With HSEsol, we obtain for a (100) film of Nb2In5 (about 10 Å thick, with Ga for the outermost In) a computed band gap of 0.00 eV.
Calculations on the (010) laurionite-type HPbOI surface (10.4 Å film) with sX-LDA yield an ionization potential of 5.94 eV.
Calculations on a 2D sheet of copper molybdenum chloride (Cu2MoCl6) (R3, no. 146) (2 layers) with HSE06+D3(BJ) (remark: doubtful) yield a computed band gap of 0.66 eV.
With WC, we obtain for the (001) surface plane of CdAs2 (cadmium diarsenide) (P41212, no. 92) (20.6 Å film) an electron affinity of 3.58 eV.
Experiment gives FeAsO4 (P21/c) a volume of 12.36 Å³/atom (diffraction). Calculations on FeAsO4 (ferric arsenate) (Pmn21, no. 31) with MACE-MPA-0 (machine-learned potential) (remark: not the ground state) yield a volume of 11.7 Å³/atom.
With r²SCAN, we obtain for Cs2KLi3Se3O12 (Imm2, no. 44) (remark: doubtful: the cell and its end members may not have kept one structure) an energy of mixing from CsLiSeO4 and KLiSeO4 in the F-43m structure of 0.151 meV/atom.
Calculations on thallium chromium fluoride (Tl2CrF6) (P-3m1, no. 164) with r²SCAN yield a formation energy of -2.48 eV/atom.
With r²SCAN, we obtain for osmium boride (Os2B3) (P63/mmc, no. 194) a formation energy of -0.27 eV/atom.